compound; space group; case; functional; remark; result; expt.
PbTiF₆; Fm-3m; -; DFT-r2SCAN; -; atomic volume 20.2 Å^3/atom; -
Mg₂PtPd; I4/mmm; -; PET-MAD-S 1.6 (machine-learned potential); doubtful: it relaxed to a cell whose proportions differ from the given one's by over 8%; lowest ω_opt(Γ) (< 0 if imaginary) 109.3 1/cm; -
SnPbGe2Te6; P312; -1% biaxial strain in the (0001) plane; HSE12s+SOC; -; calculated bandgap energy 0.00 eV; -
MgZnTe2; R3m; -0.75% biaxial strain in the (0001) plane; DD-r2SCANH; -; calculated bandgap energy 2.67 eV; -
NiAs-type PtBi; P6₃/mmc; -; DFT-HSE06; -; calculated bandgap energy 0.00 eV; band gap = 0 eV (B8_1, a metal, no gap)
K2AlInTe4; I-42m; -; DFT-HSE06; -; effective mass of electrons 0.35 m₀; -
Ba2PdAuP2; P-6m2; -; DFT-PBEsol; -; compression modulus 72 GPa; -
PtPdAgSi; P4mm; -; DFT-HSE06; doubtful: it includes the strain energy of another functional's geometry; formation energy per atom -0.51 eV per atom; -
Li₂Ni₄As₃P; Amm2; -; SOGGA11; -; "density of states N(E) averaged over approximately EF ± 0.4 eV 0.621 states/eV per atom; ΔE_mix vs. I4/mmm LiNi₂P₂ and I4/mmm LiNi₂As₂ 6.316 meV/atom"; -
BeAl₂SiN₄; I-42m; -; DFT-PBEsol; -; calculated smallest direct gap 3.280 eV; -
LuTaS₄; C2/c; -; SevenNet-0 (machine-learned potential); without LO-TO splitting; ω_max(Γ) 417 1/cm; -
Sn₄Ge; I4/m; -; DFT-r2SCAN; doubtful: a reported test of magnetic order or of stability may not show what is said of it; "density of states N(E) averaged over approximately EF ± 0.4 eV 0.546 states/eV per atom; maximum zone-centre vibrational frequency of the computational cell 111.7 1/cm"; -
CSi₅; P3m1; -; DFT-PBEsol; -; "calculated density 2.545 g/cc; mean nearest-neighbor separation 2.125 Å; length of lattice vector a 3.572 Å; lattice parameter c 9.001 Å; mean bond length between the C site and its 4 nearest neighbours 2.076 Å"; -
Al5Sb3As2; Cm; +0.75% biaxial strain in the (001) plane; DFT-PBEsol; -; atomic volume 26.7 Å^3/atom; -
Ti₂TaGe₂Si₄; C222; -; DFT (LDA); -; density of states N(E) averaged over approximately EF ± 0.2 eV 0.309 states/eV per atom; -
Pt₂Si; Fm-3m; -; TM; -; atomic volume 15.2 Å^3/atom; Pt2Si (I4/mmm): volume = 15.49 Å³/atom (diffraction)